Simulation summary

formula; space group; method; bulk modulus B_0 [GPa]; experiment
cubic Dy4NiHg; F-43m; r²SCAN; 64; -
orthorhombic Ca2CdP2; Cmc2_1; r²SCAN; 53; -
Rb2NaAlO3; P-1; r²SCAN+rVV10; 47; -
cubic Fe2IrSi; F-43m; r²SCAN; 235; -
βII-lithium iron orthosilicate; -; r²SCAN+U; 98; -
hexagonal Zr5CuBi3; P6_3/mcm; r²SCAN; 111; -
orthorhombic magnesium aluminium oxide; Cmcm; r²SCAN; 218; bulk modulus 204 GPa (powder, X-ray diffraction in a helium-loaded diamond anvil cell)
monoclinic Li3TlCl6; C2/m; r²SCAN; 20; -
monoclinic Er2Fe2Ge2C; C2/m; r²SCAN; 110; -
orthorhombic Ba3Sr4O7; Immm; r²SCAN; 82; -
tetragonal Zr3Pd4Bi4; I-42m; r²SCAN; 100; -
tetragonal potassium tetrafluoroiodate(III); I4/mcm; r²SCAN; 23; -
tetragonal Sr2TeF2; I4/mmm; r²SCAN+rVV10; 53; -
tetragonal Hg2SnSe4; I-4; r²SCAN; 30; -
Gd2S3-type scandium sesquioxide; -; r²SCAN; 182; Sc2O3 (Ia-3): bulk modulus 154 GPa
Ti2PbC; P63/mmc; PBEsol; 132; -